DFT results

DFT (r2SCAN) run on HfO2 (P42/nmc), at 2.5 GPa (remark: without LO-TO splitting) finished: highest Γ-point phonon frequency = 695 cm⁻¹ [experimental value: HfO2 (P21/c) at ambient pressure: highest zone-centre phonon 773 cm⁻¹ (Raman scattering)]
DFT-PBEsol run on ordered Zr0.25Ti0.25Hf0.5O2 (Immm, #71) (remark: without LO-TO splitting) finished: highest Γ-point phonon frequency = 795 cm⁻¹
DFT (LDA) run on Ti3Mo (Immm, #71) (remark: without LO-TO splitting) finished: highest Γ-point phonon frequency = 250 cm⁻¹
DFT (LDA) run on TiS3 (Cmcm, #63) (remark: without LO-TO splitting) finished: highest Γ-point phonon frequency = 523 cm⁻¹ [experimental value: TiS3 (P21/m): highest zone-centre phonon 562 cm⁻¹ (298 K, Ag mode, Raman)]
DFT-PBEsol run on Sr4GeS5 (I4, #79) (remark: without LO-TO splitting) finished: highest Γ-point phonon frequency = 249 cm⁻¹
DFT-PBEsol run on LiZrPdAl (F-43m, #216) (remark: without LO-TO splitting) finished: highest Γ-point phonon frequency = 411 cm⁻¹
HSE06+D3 run on α-As2Te3 (remark: without LO-TO splitting) finished: highest Γ-point phonon frequency = 214 cm⁻¹ [experimental value: highest zone-centre phonon 200 cm⁻¹ (alpha, monoclinic, powder, 300 K, Raman spectroscopy)]
DFT (r2SCAN) run on SrSb2SnO6 (R3), at 4 GPa (remark: without LO-TO splitting) finished: highest Γ-point phonon frequency = 681 cm⁻¹